PBEsol gives SnSiO4 (Cmmm) a hole effective mass mh* harmonically averaged over directions of 1.337 m_0. PBE predicts that In4GaAlAs5P (Cm, monoclinic) has an average distance from As to its 4 nearest neighbors of 2.602 Å and an average distance from P to its 4 nearest neighbors of 2.587 Å. PBEsol predicts that the (110) alpha-iron surface (7.9 Å thick) has a total magnetic moment per atom of 2.32 μ_B/atom. PBEsol predicts that the (10-10) surface of 2H-SiC (P63mc) (8.0 Å film, hydrogen-capped) has a calculated band gap Eg of 2.81 eV. Experimentally, bulk SiC (2H, P63mc) has a band gap of 3.3 eV. PBEsol gives the (010) In4AlP3Sb2 surface (Cm, monoclinic) (8.5 Å thick) a surface energy of 0.54 J m-2. SCAN predicts that C_N (site 8 of 8) in Si5GeN8 (Pm, monoclinic) (12.5% C doping) has a total magnetization of the cell of 1 Bohr magnetons and a maximum local spin moment of 0.387 Bohr magnetons. SCAN gives YInSc4AlN7 (Imm2, orthorhombic) (remark: doubtful: it includes the strain energy of another functional's geometry) a ΔE_mix vs. Imm2 Y2Sc4AlN7 and Imm2 In2Sc4AlN7 of 8.749 meV/atom. PBE gives the (10-10) Ta2NbN3 surface (P-62c, hexagonal) (9.1 Å thick) an electronic density of states near the Fermi level (within about 0.2 eV) of 0.474 states/eV per atom. PBE gives Ge substituting for Ga in ScInGaN3 (P3m1) (1 in 4) a unit-cell parameter a of 3.441 Å, a lattice parameter c of 8.366 Å, a doped-site bond distance d_avg, averaged over the 4 nearest neighbours of 1.978 Å and a per-atom volume change ΔV/V0 of 0.903 %. PBEsol gives B_i^0 in Pt3Au2Ag (Amm2, orthorhombic) (supercell of 36 atoms) a maximum change in position of a host atom of 0.123 Å. HSE06 predicts that Cs2HgTe2 (Pbam, orthorhombic) has a calculated band gap Eg of 2.62 eV. PBE predicts that the (100) TaWN2 surface (Imm2, orthorhombic) (5.8 Å thick) has an electronic density of states near the Fermi level (within about 0.2 eV) of 0.639 states/eV per atom. MACE-MPA-0 (machine-learned potential) predicts that the (0001) InGaO3 surface (R-3, rhombohedral) (4.8 Å thick) has a surface energy of 1.26 J m-2. r2SCAN predicts that the (11-20) SnGeSSe surface (R3m, rhombohedral) (4.0 Å thick) has an IP of 5.03 eV. rev-vdW-DF2 predicts that Y_i^0 in YTiGe (P4/nmm, tetragonal) (supercell of 24 atoms) has an electronic density of states near the Fermi level (within about 0.4 eV) of 0.926 states/eV per atom. PBEsol gives C15 CaPd2 (Fd-3m, cubic) a unit-cell parameter a of 7.608 Å. Measurements on it find a = 7.665 Å (C15 Cu2Mg type). rev-vdW-DF2 predicts that W2Te3Se (P3m1, trigonal) has a cell volume per atom of 24.3 Å^3/atom. r2SCAN+D3(BJ) predicts that Cu_i^0 in TaCl2I2 (Immm, orthorhombic) (supercell of 30 atoms) has a total magnetization of the cell of 0.998 Bohr magnetons and a maximum local spin moment of 0.253 Bohr magnetons. LDA gives Mn_Cd in hexagonal cadmium sulphide (12.5% Mn doping) a total magnetization of the cell of 5 Bohr magnetons and a maximum local spin moment of 4.084 Bohr magnetons. SCAN gives In_Si (site 3 of 8) in SnGeSi4 (Cm, monoclinic) (substituted fraction x = 1/24) (remark: doubtful: it includes the strain energy of another functional's geometry) an energy of substitution of 0.86 eV. optB86b-vdW predicts that V_O^0 (site 2 of 4) in ZrTi3O8 (P2/m, monoclinic) (supercell of 48 atoms) has a total magnetization of the cell of 0.005 Bohr magnetons and a maximum local spin moment of 0.001 Bohr magnetons. PET-OMat-S+D3(BJ) (machine-learned potential) predicts that the (11-20) surface of CdSnPSb (R3m) (6.6 Å film) has a surface energy of 0.63 J m-2. MACE-MPA-0 (machine-learned potential) predicts that 2H-tantalum(IV) sulfide (remark: doubtful: it includes the strain energy of another functional's geometry) has a formation energy of -1.04 eV atom⁻¹. In experiments on it, the formation enthalpy is -354 kJ/mol (powder, Kubaschewski's thermochemical tables). PBE gives Si4Ge3C (P-43m) a cell volume per atom of 18.6 Å^3/atom. LDA gives the (010) HfWO4 surface (Cmmm, orthorhombic) (10.4 Å thick) a WF of 3.46 eV. PBEsol gives As_S in CaS (calcium sulphide) (R-3m, rhombohedral) (doped at 1 in 16, biaxially strained by +1.2% in the (111) plane) (remark: doubtful: it includes the strain energy of another functional's geometry) an energy of substitution of 3.51 eV. PBE gives the (110) ScInN2 surface (P4/mmm, tetragonal) (4.5 Å thick) a CBM depth below vacuum of 3.70 eV. PBEsol predicts that V_In^0 (site 2 of 3) in YSc2In3N6 (Cm, monoclinic) (supercell of 24 atoms) has a maximum local spin moment of 0.142 Bohr magnetons. PBE predicts that the (001) rock-salt zirconium monocarbide surface (Fm-3m, cubic) (7.1 Å thick) has a WF of 3.78 eV. In experiments on ZrC (Fm-3m), the work function is 3.8 eV. GFN1-xTB (tight binding) gives Si2CGe (Pm, monoclinic) an electronic density of states near the Fermi level (within about 0.4 eV) of 0.112 states/eV per atom. PBEsol predicts that Pb substituting for Al in Ga3AlN4 (Pm) (1 in 4) has an energy of substitution of 5.95 eV. PET-MAD-S 1.6+D3(BJ) (machine-learned potential) predicts that BVS4 (I-4, tetragonal) has a formation energy of -0.59 eV atom⁻¹.